DFT results

formula  space group  system  theory  atomic volume [Å³/atom]  observed
fcc copper  -  at 4 GPa  PBE  12  Cu (Fm-3m) at ambient pressure: volume = 11.50 Å³/atom (diffraction)
gamma-VH2  Fm-3m  -0.5% biaxial strain in the (001) plane  PET-OMat-S (machine-learned potential)  6  unstrained VH2 (Fm-3m): volume = 6.49 Å³/atom (diffraction)
BaAu5  P6/mmm  -  MACE-MPA-0 (machine-learned potential)  23  volume = 21.23 Å³/atom (diffraction)
θ-Al2Cu  I4/mcm  -  PET-OMAD-S (machine-learned potential)  14  volume = 14.96 Å³/atom (diffraction)
HfTa₃Al₂C₂  #156  -  PET-OMat-S (machine-learned potential)  15  -
Nb₂AlC MAX phase  -  -  PBE  15  -
ScAlN2  P-4m2  -0.75% biaxial strain in the (100) plane  PBEsol  12  -
Sc₂Si  #194  -  PBEsol  18  -
Sn₂GeSi  #115  +2% uniaxial strain along [001]  PET-MAD-S 1.6 (machine-learned potential)  28  -
CsZnCl₃  #221  -  MACE-MPA-0+D3(BJ) (machine-learned potential)  25  -
α-titanium  -  -1.6% biaxial strain in the (0001) plane  GFN1-xTB (tight binding)  18  unstrained Ti (P63/mmc): volume = 17.66 Å³/atom (diffraction)
zinc-blende BP  F-43m  at 8 GPa  GFN1-xTB (tight binding)  11  BP (F-43m) at ambient pressure: volume = 11.68 Å³/atom (diffraction)
δ-AuSn  P63/mmc  -1.6% biaxial strain in the (11-20) plane  PBE  24  unstrained AuSn (P63/mmc): volume = 22.35 Å³/atom (diffraction)
Ba₄Te₃Se  #221  -  PET-OMAD-S (machine-learned potential)  40  -
TaMoCS  P3m1  -  AM05  13  -
YNi2B2C  I4/mmm  -2% biaxial strain in the (001) plane  PBE  11  -
AuCu3-type YIn3  Pm-3m  -  LDA  23  volume = 24.33 Å³/atom (diffraction)
potassium tantalate  #221  +0.75% biaxial strain in the (001) plane  PET-MAD-S 1.6 (machine-learned potential)  13  unstrained KTaO3 (Pm-3m): volume = 12.69 Å³/atom (298 K, diffraction)
alpha-Sn  Fd-3m  at 2 GPa  LDA  33  Sn (Fd-3m) at ambient pressure: volume = 34.19 Å³/atom (diffraction)
ringwoodite (magnesium orthosilicate)  -  +1.6% uniaxial strain along [001]  PET-OMAD-S (machine-learned potential)  10  unstrained Mg2SiO4 (Fd-3m): volume = 9.36 Å³/atom (diffraction)
zinc-blende CdTe  F-43m  -2% biaxial strain in the (001) plane  Stillinger-Weber (force field)  34  unstrained CdTe (F-43m): volume = 34.01 Å³/atom (diffraction)
zinc-blende aluminum antimonide  -  +0.5% biaxial strain in the (001) plane  PBE+SOC  30  unstrained AlSb (F-43m): volume = 28.86 Å³/atom (diffraction)
bcc molybdenum  -  at 7.5 GPa  spline MEAM (force field)  15  Mo (Im-3m) at ambient pressure: volume = 15.57 Å³/atom (diffraction)
Mg2Si  Fm-3m  -  LDA  20  volume = 21.34 Å³/atom (diffraction)
MoSi2-type TaNi₂  -  -1% uniaxial strain along [110]  PET-MAD-S 1.6 (machine-learned potential)  13  unstrained TaNi2 (I4/mmm): volume = 13.23 Å³/atom (diffraction)
MgZn₂O₃  #139  -2.25% uniaxial strain along [001]  PET-OMat-S (machine-learned potential)  10  -
PbFCl-type SrFBr  -  -  PBE  23  -
MoVC₂  #160  -  r²SCAN+SOC  12  -
cubic indium phosphide  #216  -  vdW-DF-cx  26  volume = 25.27 Å³/atom (diffraction)
YNi₂Si₂  #139  -  PBEsol  15  volume = 14.97 Å³/atom (diffraction)
cadmium dolomite (CdMgC₂O₆)  -  -  PBE  11  volume = 10.30 Å³/atom (diffraction)
nickeline (nickel arsenide)  #194  -1% biaxial strain in the (11-20) plane  PBEsol  14  unstrained NiAs (P63/mmc): volume = 14.07 Å³/atom (diffraction)